Computed values

Experimentally, LuFe2 (Fd-3m) has an ordered moment of 1.67 μB (for Fe, polarized neutron scattering). At the BLYP level, C15 LuFe₂ (Fd3̄m) shows a spin moment of Lu of 0.24 μB and a spin moment of Fe of 1.85 μB.